Calculated properties

Calculations on rhombohedral Cs6OCl4 [#167] (under uniaxial strain of +0.8% in the [11-20] direction) with PBE0@PBE yield a computed smallest direct gap of 4.450 eV.

Calculations on monoclinic MgZn3Cd2O6 [#8] (under biaxial strain of +2% in the (100) plane, other dimensions fixed) with r2SCAN+D3(BJ) yield a computed smallest direct gap of 0.932 eV.

Calculations on trigonal Y3Sc2AlN6 [#156] with DFT (PBE) yield a computed smallest direct gap of 0.968 eV.

Calculations on rock-salt NaF [Fm-3m] (at 2 GPa) with HSEsol yield a computed smallest direct gap of 8.781 eV. Experimentally, NaF (Fm-3m) at ambient pressure has a band gap of 11.5 eV.

Calculations on a sheet of InSe with HSE06@PBE yield a computed smallest direct gap of 2.072 eV.

With HSE06@PBE, we obtain for trigonal Ge2As2Te5 [#164] (under uniaxial strain of +0.5% in the [11-20] direction) a computed smallest direct gap of 0.602 eV.

Calculations on tetragonal AuCl [#138] with PBE0 yield a computed smallest direct gap of 3.504 eV.

With GW (G0W0@LDA), we obtain for wurtzite AlSb [P63mc] (-0.75% biaxial strain in the (0001) plane) a computed smallest direct gap of 1.493 eV. When unstrained AlSb (zincblende, F-43m) is measured, the smallest direct gap is 2.22 eV.

With GW (G0W0@PBE), we obtain for hexagonal LiCoO2 [#186] (remark: doubtful: differences from other cells or methods may come from unequal k-meshes, smearings or other settings) a computed smallest direct gap of 1.988 eV.

With GW (G0W0@PBE), we obtain for trigonal Sc2InN3 [#164] (under uniaxial strain of +2% in the [0001] direction) a computed smallest direct gap of 3.093 eV.

With HSE06@PBE, we obtain for rhombohedral Li2TaNbO6 [#148] (under an applied pressure of 2 GPa) a computed smallest direct gap of 4.961 eV.

With HSE06@PBE, we obtain for 8H-ZnS [P63mc] (started as P63mc (form 1)) a computed smallest direct gap of 3.175 eV. In experiments on it, the band gap is 3.83 eV (8H).

With HSE06+D3(BJ)-ATM, we obtain for wurtzite GaN a computed smallest direct gap of 2.923 eV. In the lab, GaN (P63mc) shows a band gap of 3.44 eV (2H, direct).

With HSE06+D3(BJ), we obtain for wurtzite ZnO [P63mc] a computed smallest direct gap of 2.483 eV. Measurements on ZnO (P63mc) find a band gap of 3.3 eV (hexagonal).

With HSE06 hybrid DFT, we obtain for zinc-blende InAs [F-43m] (+1.5% uniaxial strain along [111]) a computed smallest direct gap of 0.301 eV. Experimentally, unstrained InAs (zinc blende, F-43m) has a band gap of 0.36 eV.

Calculations on zinc-blende CdTe [F-43m] with HSE06@PBE yield a computed smallest direct gap of 1.458 eV. In experiments on it, the band gap is 1.44 eV (β, 300 K).